At the DFT-LDA level, beta′-AgZn [Pm3̄m] shows a stiffness matrix element C44 of 81.81 GPa and a Poisson's ratio (Voigt–Reuss–Hill average) of 0.407. When it is measured, the C44 is 54.8 GPa (ultrasonic pulse-echo data of Matsuo 1980).
According to GGA-PBEsol, W₃Mo₂Si₁₀ [C2/m] (+1% uniaxial strain along [001]) has a first-shell Si bond distance (max.) of 2.640 Å and an average Poisson strain of -0.181 %.
According to TPSS, calcite-type cobalt carbonate (no spin) (remark: doubtful: it includes the strain energy of another functional's geometry) has a ΔE vs. the FM-initialized calculation of 868.1 meV per Co atom.
According to rev-vdW-DF2, PbBeS₂ [P3m1] has a mean atomic volume of 22.3 A^3/atom.
At the SevenNet-l3i5 (machine-learned potential) level, HfTaCSn [P3m1] shows a mean atomic volume of 19.5 A^3/atom.
According to GW (G₀W₀@PBEsol), Pb₂SSe [R3̄m] has a calculated E_g of 0.62 eV. Experiment gives PbS0.5Se0.5 (alloy, Fm-3m) a band gap of 0.33 eV (300 K).
At the GGA-PBEsol level, SiSn [R3m] shows a lowest zone-center optical phonon frequency (negative if imaginary) of 32.06 cm⁻¹.
At the MACE-MPA-0 (machine-learned potential) level, Au3Na5O4 [I4/mmm] (remark: without LO-TO splitting) shows a highest optical phonon frequency at Γ of 542 cm⁻¹.
According to MACE-MPA-0 (machine-learned potential), gamma-titanium aluminide (+2.4% biaxial strain in the (100) plane) (remark: without LO-TO splitting) has a highest optical phonon frequency at Γ of 241 cm⁻¹.
At the PET-MAD-S 1.6 (machine-learned potential) level, BaZrSb₆ [C2/m] (-1.2% biaxial strain in the (001) plane) shows a strain energy per atom of 1.565 meV/atom and an average in-plane normal stress (+ tensile, − compressive) of -0.666 GPa.
According to r2SCAN+D3(BJ), CdI2-type iridium ditelluride (+0.75% biaxial strain in the (11-20) plane) has an ε_zz (z normal to the (112̄0) plane) of -0.599 %.
At the GGA-PBE level, LiMg [P-6m2] (-1.5% biaxial strain in the (10-10) plane) shows a mean atomic volume of 20.8 A^3/atom.
According to GGA-PBE, Li₅InP [P4/mmm] has a lowest zone-center optical phonon frequency (negative if imaginary) of 79.77 cm⁻¹.
According to r²SCAN, GeSi₇ [Cm] has a calculated smallest direct gap of 1.133 eV.
At the SevenNet-0 (machine-learned potential) level, Sr₂SnNbO₆ [P4/mmm] shows a bulk modulus B of 140 GPa.
At the GGA-PBE level, β-cobalt shows a mean atomic volume of 11.0 A^3/atom. Experiment gives it a volume of 11.13 Å³/atom (291 K, diffraction).
According to PBE+D3(BJ), ZnTiO3 [C2/m] (on the lattice of ZnSnO3) has a mean nearest-neighbour distance of 1.926 Å and an average distance from the Ti site to its 6 nearest neighbors of 2.020 Å.
At the MS2 level, NaLiClBr [R3m] (-1.5% uniaxial strain along [0001]) shows a conduction-band effective mass of 0.41 m₀.
At the DFT-LDA level, Pb₄SnSe₅ [I4/mmm] shows a formation energy from the elements of -0.51 eV/atom.
At the DFT-LDA level, HgZnS2 [P3m1] (remark: doubtful: the gap is so narrow that the bands may be crossed or inverted) shows a calculated smallest direct gap of 0.027 eV.
At the DFT-LDA level, GaAlNAs [P3m1] (-0.8% biaxial strain in the (0001) plane) shows a N(E) within ~0.2 eV of E_F of 0.152 states/eV per atom.
According to GGA-PBE, PtCu₂ [P3̄m1] has a formation energy from the elements of -0.10 eV/atom.
At the GGA-PBE level, CaZn₃O₄ [Amm2] (remark: doubtful) shows a hole effective mass (harmonic mean over directions) of 0.727 m₀.
At the PET-MAD-S 1.6 (machine-learned potential) level, BaSrMg₄As₄ [P3̄m1] shows a lowest zone-center optical phonon frequency (negative if imaginary) of 60.16 cm⁻¹.
At the CHGNet 0.3.0 (machine-learned potential) level, Fe₅Co₄Pd [P4/mmm] (-1% biaxial strain in the (001) plane) shows a strain energy per atom of 0.278 meV/atom and an average in-plane normal stress (+ tensile, − compressive) of -0.394 GPa.
According to PBEsol+U, Mg2SnSiO6 [R3] has a calculated E_g of 3.25 eV.
According to r²SCAN, Hf₃CN₂ [C2/m] (-2% biaxial strain in the (001) plane) has a first-shell Hf bond distance (max.) of 2.311 Å and an ε_zz (z normal to the (001) plane) of 0.971 %.
According to EAM (force field), L12 Pd₃Au has a lowest zone-center optical phonon frequency (negative if imaginary) of 111.1 cm⁻¹.
At the GGA-PBE level, TaNb₅C₆ [P6̄] (-2% biaxial strain in the (0001) plane) (remark: doubtful: the cell's symmetry or starting geometry may have kept it from a lower structure) shows a N(E) within ~0.4 eV of E_F of 0.544 states/eV per atom.
According to GGA-PBE, W [Im-3m] (+1% biaxial strain in the (001) plane) has a N(E) within ~0.2 eV of E_F of 0.443 states/eV per atom, a mean Fermi velocity ⟨v_F⟩ of 7.926 10⁵ m/s and an average in-plane normal stress (+ tensile, − compressive) of 5.265 GPa.
At the vdW-DF level, Zn₃Ge₃P₄Br₄ [Imm2] (on the lattice of Zn3Ge3P4Cl4) (remark: doubtful) shows a N(E) within ~0.4 eV of E_F of 0.178 states/eV per atom.
At the GGA-PBE level, MnZnC₂O₆ [R3̄] shows a maximum atom-resolved spin moment of 4.405 μ_B.